Computed values

compound  space group  case  functional  remark  result  observed
Sr-Mg-Cu-Ga compound SrMgCuGa  R3m, #160  -  r2SCAN meta-GGA  -  ρ 4.175 g/cm³; mean nearest-neighbour (NN) spacing 2.764 Å; lattice parameter a 4.379 Å; unit-cell parameter c 17.61 Å; average distance from the Cu site to its 6 nearest neighbors 2.619 Å  -
yttrium iron gallium carbide YFe2Ga2C  P4/mmm, #123  -  r2SCAN meta-GGA  -  lowest q = 0 optical phonon frequency ν_opt (minus sign if imaginary) 133.7 cm^-1  -
cesium rubidium silver antimonide CsRbAgSb  Ama2, #40  -  r2SCAN meta-GGA  doubtful  directionally averaged hole effective mass (harmonic mean) 2.056 m0  -
Ag-Cu compound Ag5Cu  Pmmm, #47  -  r2SCAN meta-GGA  -  resistivity ρ at 300 K 2 μΩ cm  -
Mg2NF  I4_1/amd, #141  -  SCAN  doubtful: it includes the strain energy of another functional's geometry  formation energy from the elements -2.1 eV/atom  -
WAs2 (tungsten diarsenide)  C2/m, #12  uniaxial [010] strain of +1%  r2SCAN meta-GGA  -  lattice parameter a 9.060 Å; b lattice parameter 3.382 Å; unit-cell parameter c 7.695 Å; ρ 10.80 g/cm³; mean nearest-neighbour (NN) spacing 2.545 Å; minimum first-shell coordination distance d_min of W 2.582 Å  WAs2 (C2/m): a = 9.079, b = 3.318, c = 7.692 Å (on the paper's own axes)
tI16-B2CO  -  2.5 GPa  HSE06 hybrid DFT  -  calculated bandgap 4.2 eV  -
Ru3WO8  Immm  -  HISS  -  V/N 11 A^3/atom  -
Ti-Ni-Pt-Al compound TiNiPtAl  F-43m, #216  8 GPa  SCAN  -  electronic density of states near the Fermi level (within about 0.2 eV) 0.723 states/eV per atom; ⟨v_F⟩ 3.372 10⁵ m/s  -
Cd2ZnSSe2  P3m1, #156  -  r2SCAN meta-GGA  -  formation energy from the elements -0.8 eV/atom  -
Au-In-Al compound Au5InAl4  P4/mmm, #123  -  DFT-LDA  -  electronic density of states near the Fermi level (within about 0.2 eV) 0.329 states/eV per atom  -
tin silicide Sn2Si  C2/m, #12  -  HISS+SOC  -  calculated bandgap 0.0 eV  -